Computed values

Formula	Space group	System	experiment	Method	net magnetic moment μ [μB per atom]
tetragonal Mn2NiZnC	P4/mmm	spins up-up-down	-	LDA	0.3
trigonal MgMoF6	P-31c	+1.6% biaxial strain in the (0001) plane	-	mBEEF	0.2
trigonal CoCuAl	P3m1	-	-	GGA-PBEsol	0.5
rhombohedral MgNiSn2O6	R3	spins ferromagnetic	-	r2SCAN50	0.2
rhombohedral CdLa2MnO6	R3	R3 order with 57% unlike pairs	-	AM05	0.3
monoclinic Co2Cu2Ni3	Cm	-	-	r²SCAN	0.8
rhombohedral Fe6CdSi	R-3m	-	-	LDA	1.6
Rb2NiF4	I4/mmm	spins parallel	-	WC	0.3
tetragonal CaMn2P2	I4/mmm	spins alternating (001) planes	-	GGA-PBEsol	0.0
cubic ZrCoPtAl	F-43m	-	-	WC	0.4
rhombohedral CoB2SnO6	R-3	-	saturation moment per atom = 0.213 μB (powder, in a saturating field, 1.8 K, saturation magnetization in fields up to 14 T)	GGA-PBEsol	0.3
L12 FePd3	Pm-3m	spins ferromagnetic	FePd3 (Cu3Au type (L1_2), Pm-3m): saturation moment per atom = 0.975 μB	rSCAN	1.1
monoclinic Cr2HfZr2S8	C2/m	-	-	HSE03	0.5
tetragonal ZrMn2Pd9	P4/mmm	-1.2% uniaxial strain along [100]	-	OFR2	0.7
monoclinic Sr2SnIrO6	C2/m	-	-	r2SCAN+D3(BJ)	0.1
rhombohedral TaV3O8	R-3	-	-	vdW-DF-C09	0.3